DFT results

evGW0@r2SCAN gives ordered Zn0.4Hg0.6Te [No. 119] a computed lowest direct bandgap of 0.765 eV.
r²SCAN gives Cd3Zn3Se2Te4 [Cm] a cell volume per atom of 29.7 Å³ per atom.
HSE12s predicts that V2MoRh [No. 123] has a cell volume per atom of 13.6 Å³ per atom.
PET-MAD-S 1.6 (machine-learned potential) gives PtPd [No. 187] a formation energy per atom of -0.03 eV atom⁻¹.
rev-vdW-DF2 predicts that SnZnSe2 [No. 186] has a cell volume per atom of 28.7 Å³ per atom.
GGA-PBEsol gives VWN2 [No. 25] a formation energy per atom of -0.92 eV atom⁻¹.
rSCAN gives In2AlPSb2 [No. 119] a formation energy per atom of -0.26 eV atom⁻¹.
GW (G0W0@r2SCAN) gives Se4I4Br3Cl [No. 1] a computed VBM–CBM gap of 2.10 eV.
r²SCAN predicts that kotulskite (PdTe) [No. 194] (-2.4% biaxial strain in the (10-10) plane) has a c of 5.598 Å, a crystal density of 9.082 g cm⁻³, a mean nearest-neighbour distance of 2.775 Å, a minimum first-shell coordination distance d_min of Te of 2.775 Å, a longest center-to-vertex distance in the Te coordination polyhedron of 2.856 Å and an ε_zz (z normal to the (10-10) plane) of 3.319 %. When unstrained PdTe (NiAs type, P63/mmc) is measured, a = 4.13, c = 5.66 Å. When unstrained PdTe (kotulskite, nickeline type, P63/mmc) is measured, the density is 9.18 g/cm³.
r2SCAN+SOC gives TiTaRuAl [No. 47] a DOS near E_F (about ±0.2 eV) of 0.716 states/eV per atom and a mean Fermi speed of 4.033 10⁵ m/s.
r²SCAN gives Ti2Nb [No. 63] a cell volume per atom of 17.6 Å³ per atom.
mBJ predicts that Na6OTe2 [No. 164] has an electron band mass of 0.33 mₑ.
GGA-PBEsol gives GdTaO4 [No. 13] (+4.5% shear strain between [010] and [100]) (remark: without LO-TO splitting) a maximum zone-center phonon frequency (no LO-TO splitting) of 794 cm-1.
r²SCAN gives In2Al3As3P2 [No. 44] an electron band mass of 0.22 mₑ.
PET-OMat-S (machine-learned potential) gives SnSi3 [Pmmn] a formation energy per atom of 0.10 eV atom⁻¹.
GGA-PBEsol predicts that wurtzite ZnS [P63mc] (+1.5% shear strain between [0001] and [1-100]) (remark: without LO-TO splitting) has a maximum zone-center phonon frequency (no LO-TO splitting) of 337 cm-1. Experimentally, unstrained ZnS (F-43m) has a highest zone-centre phonon of 277 cm⁻¹ (Raman scattering at room temperature).
r²SCAN gives Bi2SiO5 [Cmc21] a cell volume per atom of 14.0 Å³ per atom.
GGA-PBEsol predicts that Fr2CuAgTiTe4 [No. 21] has a hole conductivity effective mass (directional harmonic mean) of 0.880 mₑ, a shear modulus (VRH average) of 14.16 GPa, a Young's modulus (Voigt–Reuss–Hill average) of 35.47 GPa, a maximum phonon frequency at Γ (simulation cell) of 282.9 cm-1, an energy of mixing ΔE_mix (reference states: Fr2Cu2TiTe4 and Fr2Ag2TiTe4, both in space group C222) of -0.091 meV per atom and a Poisson's ratio (Hill) of 0.253.
HSE predicts that SrYIr4 [No. 216] has a cell volume per atom of 18.2 Å³ per atom.
r2SCAN+SOC predicts that CaMgIn [P4/nmm] (at 2 GPa) (remark: doubtful) has a DOS near E_F (about ±0.2 eV) of 0.355 states/eV per atom.
GGA-PBEsol predicts that La3Y3Hg3Mg2Al [Imm2] has a DOS near E_F (about ±0.4 eV) of 0.941 states/eV per atom, a shear modulus (VRH average) of 20.05 GPa, a Young's modulus (Voigt–Reuss–Hill average) of 53.54 GPa, a Poisson's ratio (Hill) of 0.335, a longitudinal sound speed in the polycrystalline material of 3.390 km/s and a polycrystalline transverse sound velocity of 1.689 km/s.
PBEsol+SOC gives YSc3In2N6 [No. 156] a computed lowest direct bandgap of 0.898 eV.
r²SCAN predicts that NiPt3Co4 [No. 21] has a min. optical phonon freq. at Γ (imag. as negative) of 78.19 cm-1.
HSE gives Ba3HfZr2O9 [P-3m1] a cell volume per atom of 14.7 Å³ per atom.